Computed values

monoclinic Ni$_{2}$AgSb$_{4}$ in C2/m was studied in HSE (remark: doubtful: it relaxed to a cell whose proportions differ from the given one's by over 8%), where its density of electronic states g(E) within roughly 0.4 eV on either side of the Fermi level equals 0.280 states/eV per atom.

A (001) film of Y5InTe4 (about 9 Å thick (on the ordered crystal's own axes)) was studied in HISS, where its work function Φ equals 3.11 eV.

A (11-20)-oriented surface of rhombohedral AuCu$_{2}$Sn$_{3}$ in R-3 (3.6 Å film) was studied in GGA-PBEsol, where its density of electronic states g(E) within roughly 0.2 eV on either side of the Fermi level equals 0.634 states/eV per atom.

Within SevenNet-0 (machine-learned potential), a neutral Ni-on-Co antisite in orthorhombic FeCo$_{2}$PtNi$_{4}$ in Pmmm (32-atom cell, from the pure elements) is found to have an energy of formation of 0.01 eV.

CsRbIn2Br4 in C2 was studied in HSE12s, where its computed energy gap equals 2.76 eV.

Within GGA-PBEsol, a (110)-oriented surface of orthorhombic CdSnHg$_{2}$Se$_{4}$ in Pmn2$_{1}$ (11.4 Å film) is found to have a surface energy σ of 0.10 J/m^2.

A (100)-oriented surface of tetragonal FePt$_{3}$ in I4/mmm (5.8 Å film) was studied in r²SCAN, where its density of electronic states g(E) within roughly 0.2 eV on either side of the Fermi level equals 0.957 states/eV per atom, its spin polarisation near the Fermi level equals -40.14 % and its maximum local spin moment equals 3.506 μB.

CdZr3 in Fmmm was studied in GGA-PBEsol, where its computed energy gap equals 0.00 eV.

Within HSE, Sr2Sb2O2S3 in C2/m is found to have a computed largest spacing between adjacent energy levels near the Fermi level of 1.647 eV and a computed energy separation between the highest filled and lowest empty states of 1.647 eV. Experiment gives Sr2Sb2O2S3 (P21/c) a band gap of 2.44 eV (powder, diffuse reflectance).

A (100)-oriented surface of tetragonal Ru$_{3}$RhAl$_{4}$ in I4/mmm (4.2 Å film) was studied in HSE, where its density of electronic states g(E) within roughly 0.2 eV on either side of the Fermi level equals 0.520 states/eV per atom.

A (010)-oriented surface of orthorhombic Ti$_{3}$Sn (10.4 Å film) was studied in HSEsol, where its computed energy gap equals 0.00 eV.

Within rVV10, substitutional Li on the Pt site in 1T-platinum disulfide (1 in 9) (remark: doubtful) is found to have a M$_{tot}$ per cell of 0.480 μB and a maximum local spin moment of 0.051 μB.

monoclinic Ta$_{2}$Mn$_{7}$FeCd$_{2}$ in Pm was studied in PBEsol+DMFT, where its largest paramagnetic-state d-shell local moment at long times equals 0.971 μB, its largest instantaneous d-shell magnetic moment equals 2.218 μB and its QP mass enhancement equals 2.078.

A (11-20)-oriented surface of rhombohedral LaIrNi$_{2}$ in R3m (8.4 Å film) was studied in HSE, where its computed energy gap equals 0.00 eV.

Fe substituting for Pt in B20 PtAl in P213 (1 in 16) was studied in BEEF-vdW, where its density of electronic states g(E) within roughly 0.4 eV on either side of the Fermi level equals 0.311 states/eV per atom, its spin polarisation near the Fermi level equals -23.64 %, its M$_{tot}$ per cell equals 2.036 μB and its maximum local spin moment equals 1.780 μB.

Ta3Nb5Co8 in Cm was studied in DFT-LDA, where its density of electronic states g(E) within roughly 0.4 eV on either side of the Fermi level equals 0.810 states/eV per atom.